Computed values

Within r²SCAN, Co2Pt (Cmcm) is found to have a B_0 of 231 GPa.
Within HSE06 with spin-orbit coupling, Hg3 O1 (P3121, #152) is found to have a bandgap calculated using HSE06 with SOC of 0.62 eV, a VBM spin splitting (HSE06) of 21 meV, a HSE06 spin splitting at the conduction band minimum of 0.000 meV, a coefficient of the k-linear term in the conduction-band-edge spin splitting calculated with HSE06 of 0.09 eV Å, a Rashba character of the spin texture around the conduction band minimum in HSE06 of 0.00 % and a fraction of the CBM spin texture along a single axis (HSE06) of 88 %.
The (010) facet of ordered Bi2Zr0.75Ti1.25O7 (P1, #1) was studied in r²SCAN, where its E_surf equals 0.9 J/m^2.
Cu1 Ga1 Zn2 (Fm-3m, #225) was studied in r²SCAN, where its density equals 7.79 g/cm^3, its E_coh per atom equals 2.30 eV atom⁻¹ and its Fermi-level density of states equals 0.327 per eV per atom.
In experiments on Ca1 O4 S1 (anhydrite), the bulk modulus is 54.9 GPa (298 K, adiabatic, isotropic average). Ca1 O4 S1 (Pmn21, #31) was studied in r²SCAN+rVV10, where its B_0 equals 68 GPa.
Within r²SCAN, Ca3 Ir1 La1 (P4/mmm, #123) is found to have a mean imaginary relative permittivity ε″ due to interband transitions in the 800–2500 nm range of 30.6, an average C_abs/V of a small sphere in water (λ = 700–1350 nm) of 7.7 μm² per μm³ and an average C_abs/V of a small sphere in water (λ = 400–700 nm) of 34.1 μm² per μm³.
Within r²SCAN, Sc5O4N (R-3m) is found to have a net magnetic moment μ of 0.0 Bohr magnetons per atom.
Within r²SCAN+rVV10, the (131) surface of YPdGeSi (Cmcm) is found to have an electron work function of 4.1 eV.
Within r²SCAN, Ca1 Li1 O1 (P42/mmc, #131) is found to have a net magnetic moment μ of 0.3 Bohr magnetons per atom.
Within r²SCAN+rVV10, ordered Sn0.5Ge0.5Te (R3m, #160) is found to have a cell volume per atom of 30 Å3/atom.
The (112) facet of Al2 Be1 N4 Si1 (I-4, #82) was studied in r²SCAN+rVV10, where its E_surf equals 3.2 J/m^2.
Within r²SCAN, N4 Nb1 Ti3 (P63/mmc, #194) is found to have a ρ(300 K) for 8 nm × 8 nm wire from r2SCAN of 56.1 μΩ-cm.
Within a fit to the RPA's screening (on r²SCAN's bands), Bi4Ti3O12 (Pc) is found to have a range-separation parameter μ of 1.38 Å⁻¹.
Within PBE0, LaZrSbO6 (P312) is found to have a net magnetic moment μ of 0.0 Bohr magnetons per atom.
The (21-30) surface of TiMo2 (P-3m1) was studied in r²SCAN+rVV10, where its E_surf equals 3.1 J/m^2.
Within r²SCAN+rVV10, the (14-50) facet of Cu3 Ge1 In6 Te13 Tl1 (R3, #146) (remark: may be polar) is found to have an E_surf of 0.5 J/m^2.
Within r²SCAN+rVV10, the (001) facet of O3 Pd1 Sr1 (Pnma, #62) is found to have an E_surf of 1.5 J/m^2.
marcasite-type RuTe2 (Pnnm) was studied in r²SCAN, where its net magnetic moment μ equals 0.0 Bohr magnetons per atom.
In experiments on SrCuO2 (Cmcm), the highest zone-centre phonon is 580 cm⁻¹ (single crystal, polarized far-infrared reflectivity fit). orthorhombic SrCuO2 was studied in r²SCAN+U (remark: without LO-TO splitting), where its highest phonon wavenumber at q = 0 (without LO–TO splitting) equals 573 cm-1.
Pr4BiPdTe3 (R3m) was studied in r²SCAN+rVV10, where its shear modulus μ equals 25 GPa and its Young's modulus of elasticity equals 67 GPa.
Within r²SCAN+U, Hf3 O16 V4 (I-42d, #122) is found to have a theoretical bandgap of 2.9 eV.
The (20-21) facet of Ba1 Pt3 Zn2 (P6/mmm, #191) was studied in r²SCAN+rVV10, where its electron work function equals 3.6 eV.
Within r²SCAN, Co2 Lu1 Si2 (I4/mmm, #139) is found to have a cell volume per atom of 14 Å3/atom.
Within HSE06 with spin-orbit coupling where it matters, over all directions, P1 Si1 (R-3c, #167) (carriers: electrons) is found to have a conduction-band effective mass of 0.37 mₑ.